Q: What does DFT (LDA) give for CaMn2Sb2 (calcium manganese antimonide) in P-3m1 (+3% biaxial strain in the (0001) plane) (remark: not the ground state)?
A: The density of states within about 0.2 eV of the Fermi energy is 1.358 states/eV per atom, the electron spin polarization in an energy window around EF is -48.76 % and the maximum local spin moment is 3.853 Bohr magnetons.
Experimentally, unstrained CaMn2Sb2 (P-3m1) has an ordered moment of 3.46 μB (for Mn, neutron diffraction).

Task: estimate the optB88-vdW result for PbZnTe2 in R3m (remark: doubtful: it includes the strain energy of another functional's geometry).
Answer: ΔEf -0.2 eV per atom

Q: What does DFT-r2SCAN give for Pb3V2O7 (lead vanadium oxide) in I4/mmm?
A: The average volume per atom is 13 Å³/atom.

Task: estimate the MGGAC result for MoAsF6 in R-3.
Answer: net magnetic moment μ 0.4 μ_B/atom

Task: estimate the DFT (LDA) result for MnS (manganous sulfide) in P6_3/mmc (remark: not the ground state).
Answer: density of states within about 0.2 eV of the Fermi energy 0.654 states/eV per atom, average band velocity magnitude at EF 3.265 10⁵ m/s, electron spin polarization in an energy window around EF -23.23 % and maximum local spin moment 2.186 Bohr magnetons
In the lab, MnS (α, Fm-3m) shows an ordered moment of 5 μB (for Mn, low temperature, neutron diffraction).

Task: estimate the r2SCAN+D3(BJ) result for TiNb2MoS8 (titanium niobium molybdenum sulfide) in Imm2 (at 1 GPa).
Answer: lattice parameter along the a axis 3.266 Å, lattice constant b 23.87 Å, unit-cell parameter c 5.715 Å, ρ 4.370 g cm⁻³, average nearest-neighbor distance 2.431 Å and smallest first-neighbour distance of niobium 2.454 Å

Task: estimate the DFT-PBEsol result for TaMnCoAl in F-43m (+2.4% biaxial strain in the (110) plane, other dimensions held).
Answer: E_strained − E_unstrained 22.93 meV atom⁻¹ and mean in-plane normal stress in the tension-positive convention 11.48 GPa

Q: What does PET-OMAD-S (machine-learned potential) give for intermetallic HfZrCu2Ga2 in P-6m2 (P-6m2 order with 25% unlike pairs) (remark: doubtful: the cells may differ in a second way, such as a distortion that only some of them made, so their differences needn't come from the stated change)?
A: The total energy minus that of the P-6m2 configuration in which 50% of pairs are unlike is -7.635 meV atom⁻¹.

Task: estimate the DFT-HSE06 result for Ti2NiSi2 in P4/mbm (on the lattice of Ti2IrSi2).
Answer: calculated bandgap energy 0.0 eV

Task: estimate the DFT-PBEsol result for Sr7In3O2 (strontium indium oxide) in Cmmm (-2% uniaxial strain along [100]).
Answer: density of states within about 0.4 eV of the Fermi energy 0.455 states/eV per atom, E_strained − E_unstrained 1.956 meV atom⁻¹ and longitudinal stress in uniaxial tension (+) or compression (−) -1.117 GPa

Q: What does MACE-MPA-0 (machine-learned potential) give for Sn3N4 in Pnma?
A: The lowest optical-branch frequency at the BZ center (negative for an imaginary mode) is -64.49 cm^-1.

Task: estimate the r2SCAN+D3(BJ) result for VPt2S2Se4 in P-3m1 (spins ferromagnetic).
Answer: ΔEf -0.6 eV per atom

Task: estimate the PBEsol+DMFT result for Fe2GaC (iron gallium carbide) in P-6m2 (-3% biaxial strain in the (10-10) plane, other dimensions held).
Answer: largest lasting magnetic moment of any d shell in the paramagnetic regime 0.617 Bohr magnetons, instantaneous d-shell moment (maximum over sites) 1.786 Bohr magnetons and quasiparticle mass enhancement 1.865

Q: What does r2SCAN+D3(BJ) give for ICl3 in P-1 (at 0.5 GPa)?
A: The hole effective mass mh* harmonically averaged over directions is 1.999 m_e.

Task: estimate the TPSS result for CsCoCl3 (cesium trichlorocobaltate(II)) in P6_3/mmc.
Answer: net magnetic moment μ 0.6 μ_B/atom

Task: estimate the DFT-PBEsol result for intermetallic MgRuIrSn in F-43m.
Answer: stiffness matrix element C44 116.7 GPa, Poisson's ratio νH in the Hill approximation 0.274, aggregate compressional wave velocity VP 5.245 km s⁻¹, transverse elastic wave velocity in the polycrystal 2.926 km s⁻¹ and Debye temperature from elastic constants 389.9 K

Q: What does PET-MAD-S 1.6 (machine-learned potential) give for intermetallic Rh7Al in Fm-3m?
A: The average volume per atom is 14 Å³/atom.

Task: estimate the r2SCAN+D3(BJ) result for TaS2 (tantalum disulphide) in R-3m (+2.25% shear strain between [11-20] and [0001]).
Answer: calculated bandgap energy 0.0 eV

Task: estimate the r2SCAN0 result for SrGa2P2 (strontium gallium phosphide) in P6_3/mmc.
Answer: calculated direct band gap 2.075 eV

Task: estimate the DFT-PBEsol result for intermetallic Gd2AgZn in P4/mmm (-2% biaxial strain in the (001) plane).
Answer: lattice parameter along the a axis 3.514 Å, unit-cell parameter c 7.267 Å, ρ 9.027 g cm⁻³, average nearest-neighbor distance 3.061 Å, smallest first-neighbour distance of zinc 3.044 Å and maximum distance from Zn to its first-shell neighbors 3.044 Å

Q: What does DFT-r2SCAN give for LaIrPtSi2 (lanthanum iridium platinum silicide) in P4/nmm?
A: The average volume per atom is 18 Å³/atom.

Q: What does DFT (LDA) give for Cd2WVN4 (cadmium tungsten vanadium nitride) in P-6m2 (on the lattice of Cd2WMoN4)?
A: The net magnetic moment μ is 0.1 μ_B/atom.

Q: What does rVV10 give for Se7O6F30 in R-3 (remark: without LO-TO splitting)?
A: The highest-frequency Γ mode without LO–TO splitting is 690 cm^-1.

Q: What does DFT-r2SCAN give for intermetallic W2Ru5 in R-3m (+1.2% biaxial strain in the (0001) plane)?
A: The density of states within about 0.2 eV of the Fermi energy is 1.095 states/eV per atom, the E_strained − E_unstrained is 7.765 meV atom⁻¹ and the mean in-plane normal stress in the tension-positive convention is 6.942 GPa.

Task: estimate the HSE06+BSE result for TiPbAs2O8 in C2/m (on the lattice of BaTiAs2O8).
Answer: binding energy of the first direct exciton 1.014 eV, reflectance R at λ = 589 nm 12.96 % and refractive index at 589 nm 2.125

Task: estimate the TASK result for HgLi2SiS2Se2 in Fmm2 (remark: doubtful).
Answer: hole effective mass mh* harmonically averaged over directions 1.049 m_e

Q: What does OFR2 give for intermetallic CoTi3Cu4 in P4mm?
A: The average volume per atom is 13 Å³/atom.

Task: estimate the DFT-HSE06 result for ZnAg2Mn2O6 (zinc silver manganese oxide) in R-3.
Answer: ρ 6.297 g cm⁻³, average nearest-neighbor distance 2.033 Å, lattice parameter along the a axis 5.046 Å, unit-cell parameter c 17.47 Å and avg. NN distance at the Zn site (6 neighbors) 2.089 Å

Task: estimate the DFT-r2SCAN result for BaLa5Te8 (barium lanthanum telluride) in I-4.
Answer: ρ 6.495 g cm⁻³, average nearest-neighbor distance 3.273 Å, lattice parameter along the a axis 9.838 Å, unit-cell parameter c 9.789 Å and avg. NN distance at the Te site (9 neighbors) 3.516 Å

Task: estimate the RPA@r2SCAN result for intermetallic TaRh in P2_1/m.
Answer: ΔEf -0.5 eV per atom

Q: What does DFT-HSE06 give for intermetallic HfZr6In in Amm2 (+0.8% uniaxial strain along [001])?
A: The calculated bandgap energy is 0.0 eV.

Q: What does DFT-PBEsol give for A15 IrNb3?
A: The bulk modulus is 241 GPa.